First-principles data

Q: What does HSE06 give for 2H-BaNiO₃?
A: The calculated width of the largest electronic gap close to EF is 3.328 eV and the calculated energy gap between occupied and unoccupied states is 3.328 eV.

Task: estimate the HSE06 result for P substituting for O in Zr6NO (P-31c) (1 in 4).
Answer: ΔE_sub 3.32 eV

Task: estimate the r²SCAN result for a N-for-P substitution (N_P) in LiMnPO₅ (P1̄, no. 2) (1 in 4).
Answer: total magnetic moment per cell 0.000 μB and maximum spin magnetic moment on a single atom 2.417 μB

Q: What does N12 give for a neutral Ga vacancy (V_Ga) (site 4 of 4) in InGa₄AsSb₄ (Cm, no. 8) (30-atom cell, from the pure elements) (remark: doubtful: it includes the strain energy of another functional's geometry)?
A: The formation energy E_f is 2.15 eV.

Task: estimate the r²SCAN result for the (101̄0) face of IrPtTe₆ (iridium platinum telluride) (R3̄, no. 148) (9.4 Å film).
Answer: surface energy 0.49 J/m^2

Q: What does optPBE-vdW give for a (001)-oriented film of AgFeO₂ (silver iron oxide) (about 10 Å thick (on the ordered crystal's own axes), with Na for the outermost Ag)?
A: The calculated electronic band gap is 0.00 eV.

Q: What does HSE06 give for a Ba-for-Sr substitution (Ba_Sr) in SrNbNO₂ (P4mm, no. 99) (1 in 8)?
A: The calculated width of the largest electronic gap close to EF is 3.200 eV and the calculated energy gap between occupied and unoccupied states is 3.200 eV.
In the lab, undoped SrNbNO2 (phase not stated) shows a band gap of 1.8 eV.

Task: estimate the r²SCAN result for a neutral Zn vacancy (2-fold site) in Zn3In2Ge3N8 (Cmm2) (32-atom cell) (remark: doubtful: the cell, or its vacuum, may be too small for this result).
Answer: mean outward relaxation of the nearest neighbours around the defect 1.003 angstrom and largest host-atom relaxation distance 1.008 angstrom

Q: What does optB88-vdW give for the (112̄0) face of MgZn₂O₃ (magnesium zinc oxide) (P3̄m1, no. 164) (4.5 Å film)?
A: The calculated electronic band gap is 0.00 eV.
Experiment gives MgZn2O3 (alloy, P63mc) a band gap of 3.99 eV (film, optical transmission).

Task: estimate the r²SCAN result for a Sb-for-Te substitution (Sb_Te) (site 3 of 4) in MgCd₃Te₄ (magnesium cadmium telluride) (Cm, no. 8) (1 in 24).
Answer: lattice parameter along the a axis 17.14 angstrom, b-axis length 4.597 angstrom, cell length c 8.007 angstrom, average bond length at the dopant site (4 nearest neighbors) 2.771 angstrom and per-atom volume change ΔV/V0 -0.066 %

Q: What does r2SCAN+D4 give for stibnite Sb₂S₃?
A: The calculated width of the largest electronic gap close to EF is 1.495 eV and the calculated energy gap between occupied and unoccupied states is 1.495 eV.
Measurements on Sb2S3 (Pnma) find a band gap of 1.7 eV (0 K).

Task: estimate the LDA result for N substituting for O in MoOBr4 (I4) (1 in 5) (remark: doubtful: it includes the strain energy of another functional's geometry).
Answer: ΔE_sub 3.31 eV

Q: What does AM05 give for a neutral Ca-on-Se antisite (Ca_Se) (next to 3 Ca, 2 Sr and 1 Y) in SrCa₂YSe₄ (strontium calcium yttrium selenide) (P2/m, no. 10) (32-atom cell)?
A: The density of states within about 0.4 eV of the Fermi energy is 0.417 states/eV per atom.

Q: What does HSE06 give for a Mn-for-Ag substitution (Mn_Ag) in AgAlSiSe₄ (I4̄, no. 82) (1 in 5)?
A: The calculated width of the largest electronic gap close to EF is 2.407 eV, the calculated energy gap between occupied and unoccupied states is 0.268 eV, the total magnetic moment per cell is 4 μB and the maximum spin magnetic moment on a single atom is 4.110 μB.

Task: estimate the BEEF-vdW result for the (010) face of WRh₂Co intermetallic (Ama2, no. 40) (9.2 Å film).
Answer: density of states within about 0.2 eV of the Fermi energy 1.071 states/eV per atom and spin polarization ratio near the Fermi energy 3.79 %

Task: estimate the r²SCAN result for the (100) surface of Rb2NaHgF6 (I4/m) (9.2 Å film).
Answer: density of states within about 0.2 eV of the Fermi energy 0.893 states/eV per atom